Crystal	Symmetry	System	experimental value	Method	Remark	Result
Pb2HfTiO6	P4/mmm, No. 123	-	-	GGA-PBEsol	-	lattice parameter a 4.041 Å; length of lattice vector c 7.992 Å; crystal density 9.373 g/cm³; average nearest-neighbor distance 2.136 Å
MoN	P63/mmc	+2.4% uniaxial strain along [0001]	-	LAK	doubtful: the average over energy may be far from the value at the Fermi level itself, and can even change the other way	average DOS within approximately ±0.2 eV of the Fermi level 0.357 states/eV per atom
SiO2	P3121	+2.4% biaxial strain in the (0001) plane	-	DFT-LDA	-	strain energy per atom 2.663 meV/atom; direction-averaged in-plane stress σip (positive for tension) 1.781 GPa
sulfur	Pmma, No. 51	-	-	DFT-LDA	-	average DOS within approximately ±0.4 eV of the Fermi level 0.416 states/eV per atom
MgCdZnS3	P3m1, No. 156	-	-	GGA-PBE	-	electron effective mass 0.25 m₀
Ge3SiO8	P2	-2.25% biaxial strain in the (100) plane	-	GGA-PBEsol	-	strain energy per atom 14.65 meV/atom; direction-averaged in-plane stress σip (positive for tension) -11.70 GPa
ilmenite cadmium metastannate	R-3, No. 148	-1.5% (0001) biaxial strain, out-of-plane dimension fixed	-	PBEsol+D3	-	electron effective mass 0.16 m₀
HZO	P-4m2, No. 115	+1.5% (001) biaxial strain	-	r²SCAN	-	mean atomic volume 11 A^3/atom
PtTaRu2	Fm-3m, No. 225	lattice parameters set to TiTaRu2 values	-	SCAN	-	average DOS within approximately ±0.2 eV of the Fermi level 1.175 states/eV per atom; average Fermi velocity 3.063 10⁵ m/s
wurtzite gallium arsenide	-	-	GaAs (F-43m): bulk modulus 75.4 GPa (298 K, adiabatic)	DFT-LDA	-	bulk modulus K 73 GPa
cubic perovskite lithium barium fluoride	-	-	-	AM05	-	mean atomic volume 13 A^3/atom
CsCl-type ScAg	-	-	volume 19.86 Å³/atom (diffraction)	r²SCAN	-	mean atomic volume 20 A^3/atom
CoPd2Ni3	Amm2, No. 38	-	-	GGA-PBE	-	largest Pd–ligand distance in the first coordination shell 2.672 Å
In3GaSb4	R3m	-	-	PET-OMat-S (machine-learned potential)	-	E_form -0.1 eV per atom
HfWO5	I4mm, No. 107	-	-	AM05	-	electron effective mass 0.41 m₀
KScTi2O6	I-42m, No. 121	-	-	SevenNet-0 (machine-learned potential)	-	mean atomic volume 11 A^3/atom